tungsten vanadium carbide WV2C3 (Amm2, no. 38); PBEsol+DMFT; largest long-lived d-shell local moment in the paramagnetic state: 0.243 μB; largest unscreened (instantaneous) d-shell local moment: 1.745 μB; mass enhancement factor: 1.202
high-pressure clinoenstatite (magnesium metasilicate) (C2/c, no. 15), ε_biax = -2.25% in the (001) plane; r2SCAN meta-GGA; atomic volume: 9.7 Å3/atom [measured: unstrained MgSiO3 (Pbca): volume = 10.41 Å³/atom (diffraction)]
AgBC4P3N (R3m, no. 160); DFT (PBEsol); heat of formation: 0.88 eV per atom
Hf5Cr intermetallic (Cmmm, no. 65), constrained to the Ti5Cr lattice; DFT (PBEsol); min. optical phonon freq. at Γ (imag. as negative): -97.51 cm⁻¹
GaBP2 (P-4m2), +1.6% uniaxial strain along [100]; r2SCAN meta-GGA; length of lattice vector c: 5.120 Å; crystal density: 3.741 g/cm³; mean NN distance: 2.118 Å; shortest center-to-vertex distance in the P coordination polyhedron: 2.052 Å; distance from P to its farthest first-shell neighbor: 2.301 Å; mean transverse strain ε_trans: -0.269 %
iron cobalt palladium nitride FeCo2PdN (P4/mmm, no. 123); TM; heat of formation: -0.08 eV per atom
La3CuGe3 (Imm2), -1% biaxial strain in the (001) plane; r2SCAN meta-GGA; distance from Ge to its farthest first-shell neighbor: 2.632 Å; lattice strain Δd/d_0 of the (001) planes: 0.619 %
CuIr3 (Cmmm); optB88-vdW; atomic volume: 14.2 Å3/atom
cadmium sulfide (CdS) (P42/mnm, no. 136), under uniaxial strain of -2.4% in the [110] direction; Stillinger-Weber (force field); atomic volume: 26.9 Å3/atom [measured: unstrained CdS (F-43m): volume = 24.81 Å³/atom (diffraction)]
MoRu4Al3 intermetallic (P4/mmm, no. 123); HSE06 hybrid DFT; density of electronic states g(E) within roughly 0.2 eV on either side of the Fermi level: 0.228 states/eV per atom; Hill shear modulus: 135.3 GPa; isotropic Young's modulus in the Voigt–Reuss–Hill (VRH) scheme: 344.8 GPa; c11: 441.1 GPa; c12: 167.3 GPa; c13: 154.0 GPa
Y2PdAuAl4 intermetallic (Amm2, no. 38); DFT (PBEsol); atomic volume: 18.7 Å3/atom
PdInAu2Sn2 intermetallic (R3m, no. 160); DFT (PBEsol); heat of formation: -0.20 eV per atom
potassium dititanate (K2Ti2O5) (C2/m, no. 12); DFT (PBEsol); min. optical phonon freq. at Γ (imag. as negative): -30.28 cm⁻¹; one-third of the trace of the high-frequency dielectric tensor: 3.594; static refractive index n(0) averaged over directions: 1.896
yttrium platinum zinc silicide Y3PtZn3Si2 (P-62m, no. 189); PET-OMat-S (machine-learned potential); Hill shear modulus: 53.44 GPa; isotropic Young's modulus in the Voigt–Reuss–Hill (VRH) scheme: 133.5 GPa; c11: 143.6 GPa; c12: 38.16 GPa; c13: 72.51 GPa; c33: 153.9 GPa
rubidium hexachloroplumbate (Rb2PbCl6) (P-3m1, no. 164); DFT (PBEsol); atomic volume: 29.7 Å3/atom [measured: Rb2PbCl6 (Fm-3m): volume = 29.63 Å³/atom (diffraction)]
palladium telluride Pd3Te2 (R32, no. 155); MS-B86bl; heat of formation: -0.45 eV per atom
LiCd2AlSe4 (I-42m); HSE06 hybrid DFT; heat of formation: -1.00 eV per atom
HgHfPd (P4/nmm), on the lattice of MgHfPd; HSEsol; density of electronic states g(E) within roughly 0.2 eV on either side of the Fermi level: 0.427 states/eV per atom
W2B (I4/mcm), +1.5% biaxial strain in the (110) plane, other dimensions held; MS2; computed band gap: 0.00 eV [measured: unstrained W2B (I4/mcm): band gap = 0 eV (a metal, no gap)]
MgZnPb2As4 (I-4), +2.4% uniaxial strain along [100]; DFT (PBEsol); atomic volume: 27.8 Å3/atom
Cr2AlGaS6 (Cm); DD-r2SCANH; computed band gap: 2.12 eV
CdBe2STe2 (C222, no. 21); DFT (PBEsol); compression modulus: 65 GPa
aluminum indium nitride AlInN2 (P-4m2, no. 115); r2SCAN meta-GGA; highest zone-center phonon frequency of the computed cell: 663.2 cm⁻¹; enthalpy of mixing ΔH_mix from the F-43m end members AlN and InN: 64.17 meV/atom
In3PS3 (Cm, no. 8), constrained to the In3AsS3 lattice; PET-OMAD-S (machine-learned potential); min. optical phonon freq. at Γ (imag. as negative): 26.34 cm⁻¹
hafnium gallium antimonide Hf2GaSb3 (P-4m2, no. 115), external pressure of 4.5 GPa; r2SCAN meta-GGA (remark: without LO-TO splitting); highest optical phonon frequency at Γ: 210 cm⁻¹
sulvanite-type Cu3VTe4 (P-43m); DFT (PBEsol); computed band gap: 0.53 eV
titanium molybdenum antimonide TiMo2Sb (P42/mmc, no. 131); BEEF-vdW; density of electronic states g(E) within roughly 0.2 eV on either side of the Fermi level: 0.560 states/eV per atom
ZrMg2Ga intermetallic (I4/mmm, no. 139); HSE06 hybrid DFT; min. optical phonon freq. at Γ (imag. as negative): 111.4 cm⁻¹
NbIr3 intermetallic (P63/mmc, no. 194); DFT (PBEsol); atomic volume: 14.6 Å3/atom [measured: NbIr3 (Pm-3m): volume = 14.72 Å³/atom (diffraction)]
nickel zirconium fluoride NiZrF6 (Fm-3m, no. 225); DFT (PBEsol); total magnetic moment per atom: 0.25 μB per atom
titanium niobium tungsten nitride Ti2NbW3N6 (R3, no. 146); DFT (PBEsol); heat of formation: -1.02 eV per atom
LiScAgAl intermetallic (F-43m, no. 216); r2SCAN meta-GGA; min. optical phonon freq. at Γ (imag. as negative): 179.0 cm⁻¹